Formula, Space group, System, experimental value, Method, Remark, E_vac − EF [eV]
SnSiS2Te2, -, 2D sheet, -, HSE06 hybrid DFT, doubtful: this k-mesh is coarse for a metal, 4.88
monoclinic Hf3VSe8, C2/m, "2D sheet, 2 layers thick", -, r2SCAN+rVV10, doubtful, 5.48
orthorhombic TiGeSi, Fdd2, "(0 1 0) facet, d_slab = 4.3 Å", -, RPBE, -, 3.78
hexagonal LiMg2, P63/mmc, "(0001) facet, d_slab = 15.1 Å", -, DFT (PBE), -, 3.84
NbSe2, -, "neutral Nb vacancy in a sheet, 36-atom cell", -, DFT (PBEsol), -, 5.53
orthorhombic TbLaTe6, Amm2, "2D sheet, 2 layers thick", -, r2SCAN meta-GGA, not the ground state; doubtful, 4.99
Sc2Pt3Si2, -, "thin film exposing the (010) face, around 9 Å in thickness", -, DFT (PBE), -, 3.75
B32 LiZn, -, "(1 1 1) facet, d_slab = 10.7 Å", -, PBE+D3(BJ), -, 2.81
orthorhombic TiNbO4, Cmmm, "(1 0 0) facet, d_slab = 6.7 Å", -, DFT (PBE), -, 4.65
α-Zr, -, "(10-10) facet, d_slab = 16.5 Å", Zr (P63/mmc): work function 4.05 eV (photoelectric measurement), RPBE, -, 3.69
trigonal PtSeTe, P3m1, "(11-20) facet, d_slab = 11.8 Å", -, DFT (PBEsol), -, 5.01
cubic IrCoAl2, Fm-3m, "(1 1 0) facet, d_slab = 8.3 Å", -, DFT (PBE), -, 4.92